1. Sn₂Si₃CGe₄ [R3m, No. 160], at 2 GPa: vdW-DF volume 23.4 Å3/atom
2. SnSi3 [R3m]: r2SCAN volume 23.5 Å3/atom
3. WSnO4 [P4/mmm], +2.4% biaxial strain in the (110) plane: PET-OMAD-S (machine-learned potential) volume 10.9 Å3/atom; vs expt.: unstrained WSnO4 (Pnna): volume = 13.65 Å³/atom (diffraction)
4. Cd₆S₅Se [P3m1, No. 156]: PBEsol volume 25.2 Å3/atom
5. GaYP2 [P3m1]: r2SCAN volume 25.8 Å3/atom
6. rock-salt ZnO, biaxially strained by +1% in the (001) plane: PET-MAD-S 1.6+D3(BJ) (machine-learned potential) volume 9.7 Å3/atom; vs expt.: unstrained ZnO (P63mc): volume = 11.90 Å³/atom (293 K, diffraction)
7. BiLa₂O₂ [I4/mmm, No. 139]: SevenNet-l3i5 (machine-learned potential) volume 23.9 Å3/atom
8. Mn₃W₂Si [P6₃/mmc, No. 194], moments aligned ferromagnetically: AM05 volume 12.2 Å3/atom
9. MnZnNa₂F₇ [Imma, No. 74]: PBE+U volume 13.4 Å3/atom
10. rock-salt TiC [Fm3̄m, No. 225]: PBEsol volume 9.9 Å3/atom; vs expt.: volume = 10.13 Å³/atom (diffraction)
11. Ni₃Co₃FeMn [P4̄m2, No. 115], biaxially strained by -3% in the (001) plane: MEAM (force field) volume 11.0 Å3/atom
12. wurtzite CdS, biaxially strained by +2% in the (0001) plane: CHGNet 0.3.0+D3(BJ) (machine-learned potential) volume 25.6 Å3/atom; vs expt.: unstrained CdS (P63mc): volume = 25.12 Å³/atom (diffraction)